DFT results

Zr2Ti2NbN5 (space group Immm) was studied in PBEsol, where its volume equals 10.6 Å³ per atom.

Within PET-OMat-S (machine-learned potential), rhombohedral ordered Sn0.5Si0.4Ge0.1 (space group R3m) is found to have a volume of 28.2 Å³ per atom.

Within LDA, bct Si (space group I4/mmm) is found to have a volume of 20.9 Å³ per atom. Experiment gives Si (Fd-3m) a volume of 20.02 Å³/atom (300 K, diffraction).

tetragonal Sc2Ga4InYN8 (space group I-4m2) was studied in MACE-MPA-0 (machine-learned potential), where its volume equals 13.8 Å³ per atom.

Within PET-OMat-S+D3(BJ) (machine-learned potential), Cd2Al3GaSe8 (space group C2) is found to have a volume of 25.4 Å³ per atom.

hexagonal Mg4AsBr3Cl2 (space group P-62m) was studied in SCAN, where its volume equals 26.2 Å³ per atom.

Within SevenNet-l3i5 (machine-learned potential), monoclinic CoFeMoCr3B4 (space group Pm) is found to have a volume of 9.3 Å³ per atom.

hexagonal Na3P (space group P63/mmc) was studied in MACE-MPA-0 (machine-learned potential), where its volume equals 23.5 Å³ per atom. Experiment gives it a volume of 23.32 Å³/atom (165 K, diffraction).

Within PBE, Ge3Si3N8 (space group Pm) is found to have a volume of 11.6 Å³ per atom.

Within MACE-MPA-0 (machine-learned potential), trigonal InAl5Ag6O12 (space group P-31m) is found to have a volume of 12.1 Å³ per atom.

orthorhombic Zr4CN (space group Cmmm) was studied in PET-MAD-S 1.6 (machine-learned potential), where its volume equals 16.6 Å³ per atom.

orthorhombic SiC (space group Iba2) was studied in LDA, where its volume equals 9.7 Å³ per atom. In the lab, SiC (R3m) shows a volume of 10.35 Å³/atom (diffraction).

Within PET-OMAD-S (machine-learned potential), tetragonal CuAu3 (space group P4/mmm) is found to have a volume of 15.6 Å³ per atom. When CuAu3 (Pm-3m) is measured, the volume is 15.76 Å³/atom (diffraction).

Within PBEsol, Hf4CN3 (space group C2/m) is found to have a volume of 11.6 Å³ per atom.

Within LDA, orthorhombic CoSi (space group Pnma) is found to have a volume of 11.1 Å³ per atom.

β-Lu2Si2O7 was studied in MACE-MPA-0 (machine-learned potential), where its volume equals 12.7 Å³ per atom. Experimentally, Lu2Si2O7 (C2/m) has a volume of 12.51 Å³/atom (293 K, diffraction).